Crystal & Symmetry & Case & expt. & Functional & Remark & Result \\
\hline
Ta3Al5 & P4/mmm & Si_Al (next to 8 Al and 4 Ta), x_Si = 20% & - & DFT (r2SCAN) & - & lattice parameter along the a axis 3.909 Å; lattice constant c 8.321 Å; average distance from the impurity site to the 12 nearest atoms 2.819 Å; relative change in volume per atom -1.514 % \\
HfO2 & P42/nmc & (100) surface plane, 9.0-Å-thick slab & HfO2 (phase not stated): electron affinity = 2.5 eV & DFT (LDA) & - & E_vac − E_CBM 2.2 eV \\
SrAl4 & - & thin (100)-oriented layer, approximately 9 Å thick, with La on the outermost Sr sites & - & DFT-PBEsol & - & vacuum work function 4.0 eV \\
ordered Ta0.5Nb0.5VO5 & P1 & - & - & DFT-PBEsol & - & arithmetic mean of the Voigt and Reuss shear moduli 47.01 GPa; Hill Young's modulus EH 127.0 GPa; highest Gamma-point phonon wavenumber of the calculated cell 1034 cm^-1; alloy formation enthalpy from the Cm parent compounds NbVO5 and TaVO5 1.691 meV atom⁻¹ \\
RbLuS2 & R-3m & Rb_i (q = 0), 28-atom supercell & RbLuS2 (R-3m): band gap = 4.0 eV (doped, band edge in photoluminescence excitation) & DFT (r2SCAN) & - & calculated largest energy gap near the Fermi level 2.748 eV; calculated energy gap between occupied and unoccupied states 0.000 eV \\
Al3P2As & P3m1 & (11-20) surface plane, 7.9-Å-thick slab & - & AM05 & - & E_vac − E_CBM 4.1 eV \\
CoAuC2Se2 & Pc & (010) surface plane, 5.6-Å-thick slab & - & r2SCAN+rVV10 & doubtful: it includes the strain energy of another functional's geometry & γ_surf 0.5 J/m^2 \\
ordered Hf0.5Zr0.5O2 & Pc & (010) surface plane, 10.1-Å-thick slab & - & DFT (LDA) & - & E_vac − E_CBM 3.9 eV \\